DFT (r2SCAN) gives LiPt intermetallic (space group P63/mmc) a volume per atom of 13.6 Å^3/atom. Measurements on LiPt (P-6m2) find a volume of 13.62 Å³/atom (diffraction).
r2SCAN+rVV10 predicts that Cd2SbP2I (space group C2/c) (remark: without LO-TO splitting) has a top zone-centre optical mode of 458 cm⁻¹.
DFT (r2SCAN) gives Cs2NaSbCl6 double perovskite (space group Fm-3m) a r2SCAN electronic dielectric constant of 3.08.
hybrid DFT (HSE06) gives VOBr (space group Pmmn) a calculated min. direct gap of 2.95 eV.
DFT (r2SCAN) predicts that K3SrGa (space group P-3m1) has a volume per atom of 56.1 Å^3/atom.
r2SCAN+rVV10, for the best-conducting or the mean polarisation predicts that calcium iridium germanide (CaIr2Ge2) (space group I4/mmm) (remark: above a zero of ε1 at 2.00 eV that is too damped to count) has a lowest plasmon excitation energy (polarization-averaged or polarized along the best-conducting direction) of 16.16 eV.
r2SCAN+rVV10 gives sodium magnesium tin telluride (Na2MgSnTe4) (space group I-42m) a volume per atom of 37.2 Å^3/atom.
DFT (r2SCAN) predicts that LiCuHfSe2S (space group Cmcm) has a conduction-band density of states effective mass of 0.71 m_0, a m*e along the lightest axis of 0.21 m_0, a maximum directional electron effective mass of 1.82 m_0, an interband spacing to the next-higher band at the electron band edge of 0.23 eV, a valence-band DOS effective mass of 1.29 m_0 and a smallest principal effective mass of holes of 0.23 m_0.
DFT (r2SCAN) gives Na3Li(SO4)2 (space group P-3m1) an electronic contribution to the dielectric constant of 2.35.
r2SCAN+rVV10 gives In2Al2Si3O10 (space group Fdd2) a volume per atom of 16.0 Å^3/atom.
r2SCAN+rVV10 predicts that LiBiSe2 (space group Fdd2) has a mass density of 6.43 g cm⁻³, an energy relative to competing phases of 27 meV atom⁻¹ and an E_coh of 3.19 eV atom⁻¹.
DFT (r2SCAN) predicts that Heusler Co2MnSi (space group Fm-3m) has a volume per atom of 10.9 Å^3/atom. Experimentally, it has a volume of 11.09 Å³/atom (diffraction).
r2SCAN+rVV10 predicts that Ta4O5 (space group Cmmm) has a magnetic moment of 0.00 μB per atom.
hybrid DFT (HSE06) predicts that Ag2PdCl6 (space group P-31m) has a calculated min. direct gap of 1.31 eV.
DFT (r2SCAN) predicts that cadmium hydride (CdH) (space group Fm-3m) has a volume per atom of 13.6 Å^3/atom.
hybrid DFT (HSE06) gives tetragonal PbSnF4 a volume per atom of 17.3 Å^3/atom.
DFT (r2SCAN) gives cesium indium selenide (Cs3InSe3) (space group P63/m) an E_f of -1.21 eV atom⁻¹.
DFT (PBE) gives LuBN2 (space group R-3m) an E_f of -1.34 eV atom⁻¹.
r2SCAN+rVV10 with independent particles and HSE06's gap, where absorption reaches 1 per μm predicts that YOBr2 (space group C2/m) (remark: by direct transitions alone, 0.30 eV above the indirect gap) has a photon energy at α = 1 × 10⁴ cm⁻¹ of 3.57 eV.
PBEsol, fully quasi-harmonic gives LiPrHoAl intermetallic (space group F-43m) a mean linear thermal expansion coefficient at 300 K (full QHA, PBEsol) of 11.9 ×10⁻⁶ K⁻¹.
hybrid DFT (HSE06) predicts that potassium lithium bromide (KLiBr2) (space group Fd-3m) has a calculated bandgap energy of 5.66 eV.
DFT (PBEsol) gives RaB2S4 (space group I4) (temperature: 300) a τ_4ph⁻¹/τ_tot⁻¹ of heat-carrying modes (300 K, BTE, PBEsol) of 8 % and a PBEsol BTE phonon MFP at 50% thermal conductivity accumulation at 300 K of 15.3 nm.
r2SCAN+rVV10 predicts that calcium osmium aluminum boride (CaOs2Al2B) (space group P4/mmm) has an E_f of -0.40 eV atom⁻¹.
DFT (r2SCAN) gives LaO(OH) (space group P213) a shear modulus of 33.4 GPa and a Young's modulus E of 89.9 GPa.
r2SCAN+rVV10 gives strontium magnesium arsenide (Sr2Mg7As6) (space group R-3) a volume per atom of 23.6 Å^3/atom.
r2SCAN+rVV10 gives lithium tantalum nitride (LiTaN2) (space group P-6m2) an E_f of -1.05 eV atom⁻¹.
r2SCAN+rVV10 predicts that actinium silver antimonide (AcAgSb2) (space group Imm2) has a magnetic moment of 0.00 μB per atom.
r2SCAN+rVV10 gives SbF3 (space group P212121) a magnetic moment of 0.00 μB per atom.
r2SCAN, from the Fermi surface predicts that potassium rhodium germanide (KRhGe) (space group P4/nmm) has a mean plasma frequency of 1.84 eV.
rev-vdW-DF2 gives HfBe2H2 (space group P6/mmm) a calculated bandgap energy of 0.00 eV.
DFT (r2SCAN) gives calcium thorium phosphide (CaThP2) (space group R-3m) an electronic contribution to the dielectric constant of 11.33.
rev-vdW-DF2 predicts that NH4In2I3 (space group Amm2) has a mass density of 4.19 g cm⁻³ and an energy relative to competing phases of 30 meV atom⁻¹.